First-principles data

As2 Ga2 In2 P1 Sb1 [C2], pressure: 4 GPa
functional: HSEsol
calculated direct band gap: 0.894 eV

Ga3 In1 Se3 Te1 [P3m1], +1.5% biaxial strain parallel to (0001)
functional: PBE0
calculated direct band gap: 1.494 eV

H4 Mg3 O5 [P-3m1], +2.4% [1-100] uniaxial strain
functional: PBE0
calculated direct band gap: 6.393 eV

Cd2 Te3 Zn1 [I-4m2], under biaxial strain of -3% in the (001) plane, other dimensions fixed
functional: PBE+rVV10L
calculated direct band gap: 0.812 eV

C2 Na1 O6 Y1 [C2], uniaxial strain ∥ [100]: +1.6%, transverse dimensions constant
functional: HSE06@PBE
calculated direct band gap: 6.763 eV

Ba2ZrSnO6 [P4/mmm]
functional: RPBE
calculated direct band gap: 2.654 eV
expt.: BaZr0.5Sn0.5O3 (alloy, Pm-3m): band gap = 4.2 eV (UV-vis diffuse reflectance at room temperature)

Li1 S6 Sb1 Ti2 [R3], +0.75% [0001] uniaxial strain
functional: r²SCAN
calculated direct band gap: 0.852 eV

Cd3 S1 Se2 [Cm]
functional: r²SCAN
calculated direct band gap: 1.163 eV

Mo1 Se4 Te4 W3 [P3m1], under biaxial strain of -3% in the (0001) plane, other dimensions fixed
functional: GGA-PBE
calculated direct band gap: 0.796 eV

As2 Ge2 Te5 [P-3m1], +1.5% [11-20] uniaxial strain
functional: GW (G0W0 from PBE)
remark: doubtful: the k-points may have missed a band edge, or a crossing of bands
calculated direct band gap: 0.447 eV

Pb2ScNbO6 [P4/mmm], on the lattice of Ba2ScNbO6
functional: r²SCAN
calculated direct band gap: 1.885 eV
expt.: unstrained Pb2ScNbO6 (alloy, Pm-3m): band gap = 3.2 eV (optical absorption edge)

olivine LiCdPO4, -2.25% [100] uniaxial strain
functional: HSE06@PBE
calculated direct band gap: 5.197 eV

Ca2TiPbO6 [Fm-3m]
functional: HSE
calculated direct band gap: 3.768 eV

HfZrGe2O8 [Pm]
functional: RPBE
calculated direct band gap: 3.945 eV

rock-salt LiI
functional: PBE0@PBE
calculated direct band gap: 6.179 eV
expt.: band gap = 6.4 eV

cubic K3Sb [Fm-3m], pressure: 2 GPa
functional: HSE06@PBE
calculated direct band gap: 2.328 eV
expt.: K3Sb (cubic, Fm-3m): band gap = 1.4 eV (p-type)